DFT results

UOF4 (space group R3m) / DD-r2SCANH / calculated largest energy gap near the Fermi level: 7.509 eV / calculated HOMO-LUMO gap: 7.509 eV
ordered Ga0.5Al0.5BP2 (space group Cm), neutral P vacancy (site 3 of 4), calculated in a cell of 32 atoms / r2SCAN+D3(BJ) / calculated largest energy gap near the Fermi level: 0.293 eV / calculated HOMO-LUMO gap: 0.000 eV
beta-InSe, substitutional Cd on the In site, sublattice concentration 1/16 / TASK (remark: doubtful: the moment doesn't fit the electron count, so bands are partly filled on this k-mesh) / calculated largest energy gap near the Fermi level: 1.206 eV / calculated HOMO-LUMO gap: 0.000 eV [experiment: undoped InSe (P63/mmc): band gap = 1.28 eV]
cubic CsCdCl3 (space group Pm-3m), neutral Cs vacancy, calculated in a cell of 35 atoms / r2SCAN meta-GGA / calculated largest energy gap near the Fermi level: 2.478 eV / calculated HOMO-LUMO gap: 0.000 eV [experiment: undoped CsCdCl3 (P63/mmc): optical gap = 4.75 eV (optical absorption)]
wolframite InNbO4, substitutional Sr on the Nb site, sublattice concentration 1/4 / HSE06 hybrid DFT / calculated largest energy gap near the Fermi level: 2.174 eV / calculated HOMO-LUMO gap: 1.833 eV / net spin magnetisation per cell: 3 μB / largest atomic spin magnetic moment: 0.625 μB
RbCaVCl6 (space group P312) / DFT (PBEsol) (remark: doubtful) / calculated largest energy gap near the Fermi level: 2.017 eV
CdSnZnO3 (space group P21/m) / r2SCAN+rVV10 / calculated largest energy gap near the Fermi level: 1.021 eV / calculated HOMO-LUMO gap: 1.021 eV
AcOH (space group F-43m), substitutional N on the O site, sublattice concentration 1/8 / MS0 / calculated largest energy gap near the Fermi level: 3.093 eV / calculated HOMO-LUMO gap: 0.000 eV
Ba3NiN2O (space group P4/mmm), substitutional As on the O site, sublattice concentration 1/4 / HSE06 hybrid DFT / calculated largest energy gap near the Fermi level: 1.277 eV / calculated HOMO-LUMO gap: 0.000 eV / net spin magnetisation per cell: 7 μB / largest atomic spin magnetic moment: 1.212 μB
Cd4STe3 (space group P-4m2) / r2SCAN+D4 / calculated largest energy gap near the Fermi level: 1.076 eV / calculated HOMO-LUMO gap: 1.076 eV
cubic HfV2O7 (space group Pa-3), substitutional La on the Hf site, sublattice concentration 1/4 / r2SCAN meta-GGA / calculated largest energy gap near the Fermi level: 3.033 eV / calculated HOMO-LUMO gap: 0.000 eV
CdSnO2 (space group Pm), neutral Cd vacancy (site 3 of 3), 24-atom cell / HSE06 hybrid DFT / calculated largest energy gap near the Fermi level: 1.159 eV / calculated HOMO-LUMO gap: 1.159 eV
As2S5 (space group C2/c), Se substituting for S (site 2 of 3), 5% Se / evGW0@r2SCAN / calculated largest energy gap near the Fermi level: 2.380 eV / calculated HOMO-LUMO gap: 2.380 eV [experiment: undoped As2S5 (amorphous): optical gap = 2.2 eV (optical absorption edge)]
ScInGaN3 (space group C2/m) / WC / calculated largest energy gap near the Fermi level: 1.453 eV / calculated HOMO-LUMO gap: 1.453 eV
AlB4P3As2 (space group R3m), substitutional N on the As site (4-fold site), sublattice concentration 1/14 / GFN1-xTB (tight binding) / calculated largest energy gap near the Fermi level: 0.423 eV / calculated HOMO-LUMO gap: 0.423 eV
AgZnGaS3 (space group Cm) / HSE06 hybrid DFT / calculated largest energy gap near the Fermi level: 1.960 eV / calculated HOMO-LUMO gap: 1.960 eV
V4O3F5 (space group Imm2) / HISS (remark: doubtful: the cells may be in different spin or electronic states, so their differences needn't come from the stated change) / calculated largest energy gap near the Fermi level: 1.763 eV / calculated HOMO-LUMO gap: 1.763 eV / largest atomic spin magnetic moment: 1.998 μB
Ga5Al2P7 (space group Cm), neutral P-on-Al antisite (site 1 of 2), calculated in a cell of 42 atoms / DFT-LDA / calculated largest energy gap near the Fermi level: 0.741 eV / calculated HOMO-LUMO gap: 0.274 eV
Cd4Zn2S3Te3 (space group P1), Ag substituting for Cd (site 3 of 4), 1 in 8 / HSE06 hybrid DFT / calculated largest energy gap near the Fermi level: 0.961 eV / calculated HOMO-LUMO gap: 0.000 eV
CaC2-III (space group C2/m) / HSE06 hybrid DFT / calculated largest energy gap near the Fermi level: 3.609 eV / calculated HOMO-LUMO gap: 3.609 eV
LaSF (space group P63/mmc), neutral F vacancy, 24-atom cell / HSE06 hybrid DFT (remark: doubtful: the moment doesn't fit the electron count, so bands are partly filled on this k-mesh) / calculated largest energy gap near the Fermi level: 2.285 eV / calculated HOMO-LUMO gap: 0.000 eV / net spin magnetisation per cell: 0.750 μB / largest atomic spin magnetic moment: 0.040 μB [experiment: undoped LaSF (P4/nmm): band gap = 2.8 eV (optical absorption edge)]
AuPO4 (space group C2/c), substitutional Se on the O site (site 2 of 2), 12.5% Se-doped / optB88-vdW / calculated largest energy gap near the Fermi level: 1.848 eV / calculated HOMO-LUMO gap: 1.167 eV
ordered Cd0.4Zn0.6S (space group Cm) / HISS / calculated largest energy gap near the Fermi level: 3.172 eV / calculated HOMO-LUMO gap: 3.172 eV
AgSAsO (space group P21), neutral Ag vacancy (site 2 of 2), calculated in a cell of 32 atoms / DFT (PBEsol) / calculated largest energy gap near the Fermi level: 1.619 eV / calculated HOMO-LUMO gap: 0.000 eV